Calculated properties

formula & space group & case & theory & remark & net magnetization [μB/atom] & measured \\
\hline
MgMn6Se5Te2 & R3m & - & HSE06 & not the ground state & 2.14 & - \\
MnCu & #123 & - & PBEsol & doubtful: it relaxed to a cell whose proportions differ from the given one's by over 8% & 0.00 & - \\
CaRuO4 & #88 & - & HSE06 & - & 0.00 & - \\
NiO (nickelous oxide) & #166 & ε_[11-20] = -0.75%, uniaxial & HSE06 & - & 0.00 & - \\
CdV2O4 & Fd-3m & - & PBEsol & not the ground state & 0.57 & - \\
CoPdNi4 & #10 & - & WC & - & 0.78 & - \\
CuCrO2 & Cmcm & -1.5% uniaxial strain along [100] & B3PW91 & - & 0.00 & - \\
TiTaMg2 & #123 & - & PBEsol & - & 0.21 & - \\
MnCoPtAl & #216 & - & WC & - & 1.25 & - \\
TiV2Sn & Ama2 & on the lattice of TiNb2Sn & LDA & - & 0.26 & - \\
FeTe (ferrous telluride) & #194 & - & PBEsol & - & 0.74 & - \\
Ti2PdAg & #225 & - & r²SCAN & - & 0.63 & - \\
Ti3Zn2Ge & #123 & - & PBEsol & - & 0.02 & - \\
NiFeS2 & #115 & - & rVV10 & - & 0.00 & - \\
RuGe & #191 & using the FeGe cell parameters & r²SCAN & - & 0.45 & - \\
L21 Co2MnGa & - & ε_[111] = +1.5%, uniaxial & HSE06 & - & 1.88 & unstrained Co2MnGa (L21 full Heusler (Cu2MnAl type), Fm-3m): saturation moment per atom 1.012 μB (magnetometry) \\
hexagonal MnCoGe & P63/mmc & +0.8% biaxial strain in the (10-10) plane & LDA & - & 1.05 & unstrained MnCoGe (Ni2In type, P63/mmc): saturation moment per atom 0.9 μB \\
RhPdAg4 & #47 & - & HSE06 & - & 0.14 & - \\
CsNdS2 & #194 & pressure: 3 GPa & PBEsol+SOC & - & 0.74 & - \\
CoPt2Cu & #123 & - & WC & - & 0.65 & - \\
NiZrF6 & #148 & - & HISS & - & 0.25 & - \\
ZrTiPbO2 & #63 & - & r²SCAN & - & 0.24 & - \\
Ni2AuCu & #123 & - & r²SCAN-L & - & 0.21 & - \\
Li3RhO4 & #65 & +2% biaxial (010) strain at constant perpendicular cell length & revPBE0 & - & 0.00 & - \\